Task: estimate the AM05 result for TaW3Mo2 (Amm2) (+6.75% shear deformation between [100] and [001]).
Answer: theoretical VBM–CBM gap 0.0 eV

Q: What does GGA-PBE give for ordered MnSe0.5Te0.5 (P-6m2)?
A: The average band velocity magnitude at EF is 3.309 10⁵ m/s and the largest atomic spin magnetic moment is 3.810 μ_B.

Q: What does GW (G₀W₀@PBE) give for AlN (F-43m)?
A: The theoretical min. direct gap is 5.597 eV.
Experiment gives AlN (F-43m) a smallest direct gap of 5.93 eV (film, spectroscopic ellipsometry).

Task: estimate the PET-OMAD-S (machine-learned potential) result for a freestanding sheet of MgSn2O3 (+4% uniaxial strain along the shortest lattice vector, other dimensions fixed).
Answer: energy relative to the unstrained structure 13.48 meV per atom and uniaxial membrane stress (negative in compression) 2.869 N/m

Task: estimate the GGA-PBEsol result for Nb2Ti2CN3 (Cmmm) (-0.75% axial strain in the [001] direction).
Answer: cell parameter a 6.125 Å, b 8.667 Å, lattice constant c 3.034 Å, calculated density 6.918 g/cc, mean NN distance 2.134 Å and minimum first-shell distance around N 2.157 Å

Task: estimate the vdW-DF2 result for MnFePd3Ni3 (P-4m2).
Answer: volume per atom 14 Å3/atom

Q: What does GGA-PBEsol give for V4Zn5 (I4/mmm)?
A: The cell parameter a is 8.706 Å, the lattice constant c is 3.160 Å, the calculated density is 7.359 g/cc and the mean NN distance is 2.528 Å.
Experiment gives V4Zn5 (I4/mmm) a = 8.91, c = 3.22 Å.

Task: estimate the r²SCAN+D3(BJ) result for BaLaSi4 (P2/m) (remark: doubtful: it includes the strain energy of another functional's geometry).
Answer: formation energy from the elements -0.5 eV atom⁻¹